First-principles data

AcUO4 (P4/mmm, #123); r2SCAN; calculated band-gap energy: 0.00 eV
LaGaGeO5 (Pbam); HSE06; calculated band-gap energy: 4.98 eV
Ca2HgN2 (I4/mmm, #139); r²SCAN+rVV10; calculated band-gap energy: 0.00 eV
Li7AlTa2O10 (P-1); GW (G₀W₀@r²SCAN); calculated band-gap energy: 7.07 eV
Tl2BiCu3Se4 (P-1, #2); HSE06; calculated band-gap energy: 0.75 eV
LuInO3 (R-3, #148); HSE06; calculated band-gap energy: 4.41 eV
Cs2CdBr6 (P2/m, #10); DD-r²SCANH with spin-orbit coupling; calculated band-gap energy: 3.44 eV
Rb2SnTeO6 (P-1, #2); HSE06; calculated band-gap energy: 3.82 eV
NbTc (Pm-3m, #221); PBE; calculated band-gap energy: 0.00 eV
CaAgP3O9 (P-1, #2); DD-r²SCANH with spin-orbit coupling; calculated band-gap energy: 7.20 eV
CsCe2N3 (P-3m1, #164); HSE06; calculated band-gap energy: 2.16 eV
K2NiF4-type Ba2RuO4 (I4/mmm); r²SCAN+rVV10; calculated band-gap energy: 0.00 eV
Ga2AlP3 (Cmc21, #36); HSE06; calculated band-gap energy: 2.32 eV
Mg2TiO3 (P63/mmc); HSE06; calculated band-gap energy: 1.90 eV
ordered Ga1.125Al0.875O3 (P1, #1); HSE06; calculated band-gap energy: 5.30 eV
rock-salt CaO (Fm-3m); DD-r²SCANH; calculated band-gap energy: 6.73 eV; vs experimental value: band gap 7.09 eV (rock-salt)
Li2PtH6 (Fm-3m); r2SCAN; calculated band-gap energy: 3.34 eV
Sn2Bi4TeSe (R3m); rev-vdW-DF2; calculated band-gap energy: 0.00 eV
CsInO2 (P63/mmc); DD-r²SCANH with spin-orbit coupling; calculated band-gap energy: 4.62 eV
Ir6Sn3Ge2B2 (P-62m, #189); r2SCAN; calculated band-gap energy: 0.00 eV
Ti4Re2Hg (P4/nmm, #129); HSE06; calculated band-gap energy: 0.00 eV
Cs2CdP2O7 (Pnma); HSE06; calculated band-gap energy: 5.24 eV
TlPb2O2Cl3 (C2/m, #12); DD-r²SCANH with spin-orbit coupling; calculated band-gap energy: 3.43 eV
barium pyrovanadate (Ba2V2O7) (P-1, #2); r2SCAN; calculated band-gap energy: 3.92 eV; vs experimental value: band gap 3.09 eV (powder, UV-visible absorption edge)